revPBE run on Eu3S4 in I-43d finished: net moment = 2.71 μB/atom
revPBE+D3 run on NiAs-type manganese monoarsenide (remark: in its own antiferromagnetic order) finished: net moment = 0.00 μB/atom; vs lab value: saturation moment per atom = 1.7 μB (NiAs type, 0 K)
rVV10 run on L12 Pt3Tm (remark: 4f moments left out) finished: net moment = 0.00 μB/atom
vdW-DF2 run on galaxite (manganese(II) aluminate) (remark: in its own antiferromagnetic order) finished: net moment = 0.00 μB/atom
HSE06+D3 run on potassium blue bronze (K3Mo10O30) finished: net moment = 0.02 μB/atom
LAK run on cubic zinc chromium selenide ZnCr2Se4 in Fd-3m, No. 227 finished: net moment = 0.86 μB/atom; vs lab value: saturation moment per atom = 0.82 μB (spinel, in a saturating field, 5 K, magnetometry)
AM05 run on monoclinic sodium vanadium oxide NaV2O4 in C2/c, No. 15 finished: net moment = 0.00 μB/atom
BEEF-vdW run on tetragonal chromium boride Cr5B3 in I4/mcm, No. 140 finished: net moment = 0.00 μB/atom
revPBE+D3 run on orthorhombic iron disilicide in Cmce, No. 64 finished: net moment = 0.00 μB/atom
GGA-PBE run on B2 CoHf (remark: in its own antiferromagnetic order) finished: net moment = 0.00 μB/atom
optB88-vdW run on orthorhombic gadolinium ferrite (remark: in its own antiferromagnetic order) finished: net moment = 0.00 μB/atom; vs lab value: saturation moment per atom = 0.0098 μB (orthoferrite, in a saturating field, weak ferromagnetic moment of canted antiferromagnet)
vdW-DF2 run on Heusler GaMn2V in Fm-3m, No. 225 finished: net moment = 0.49 μB/atom; vs lab value: saturation moment per atom = 0.45 μB (polycrystal, 5 K, SQUID VSM magnetisation)